Calculations on Cd3SSe2 (Cmc21) with HISS yield a theoretical direct band gap of 2.238 eV.

Calculations on LaBiFeAlO6 (R3, rhombohedral) with rMGGAC (remark: not the ground state) yield a magnetic moment of 0.50 μ_B/atom.

With hybrid DFT (HSE06), we obtain for CaAuNiGe2 (I-4m2, tetragonal) a cell volume per atom of 18.5 Å³/atom.

Experimentally, unstrained ZnS (F-43m) has a static permittivity of 8.9 (300 K, oscillator fit to infrared reflectivity). With DFT-PBEsol, we obtain for 10H-ZnS (P63mc) (+1.5% biaxial strain in the (11-20) plane, other dimensions held) a static dielectric constant ε0 of 9.3.

With DFT (r2SCAN), we obtain for CoBiSe (Pmn21) a near-Fermi-level density of states (DOS, window half-width ≈ 0.2 eV) of 0.306 states/eV per atom.

Calculations on Na2In2S3Se (C2, monoclinic) with MS0 (remark: doubtful: it includes the strain energy of another functional's geometry) yield an E_f of -0.96 eV atom⁻¹.

Calculations on InAlB2N4 (Pmm2, orthorhombic) with DFT (r2SCAN) yield a cell volume per atom of 9.0 Å³/atom.

Calculations on Cu2ZnSiS4 (Pc, monoclinic) (+2% [100] uniaxial strain) with DFT (r2SCAN) yield a lowest q = 0 optical phonon frequency ν_opt (minus sign if imaginary) of 70.50 cm⁻¹, a mean electronic dielectric constant ε∞ of 6.750 and a mean long-wavelength refractive index of 2.598.

When unstrained PtIn2 (Fm-3m) is measured, the volume is 21.37 Å³/atom (diffraction). With hybrid DFT (HSE06), we obtain for PtIn2 (Fm-3m) (+1.2% biaxial strain in the (111) plane) a cell volume per atom of 22.2 Å³/atom.

Calculations on WMo2Ru2 (Fmm2, orthorhombic) with SOGGA11 yield a near-Fermi-level density of states (DOS, window half-width ≈ 0.4 eV) of 0.898 states/eV per atom.

Calculations on Sc2RuIr (Fm-3m, cubic) (fixed Sc2RuCo cell) with vdW-DF3-opt1 yield a near-Fermi-level density of states (DOS, window half-width ≈ 0.2 eV) of 0.400 states/eV per atom and an average Fermi velocity of 8.090 10⁵ m/s.

With hybrid DFT (HSE06), we obtain for Y4VP2Se (P2/m, monoclinic) an E_f of -1.26 eV atom⁻¹.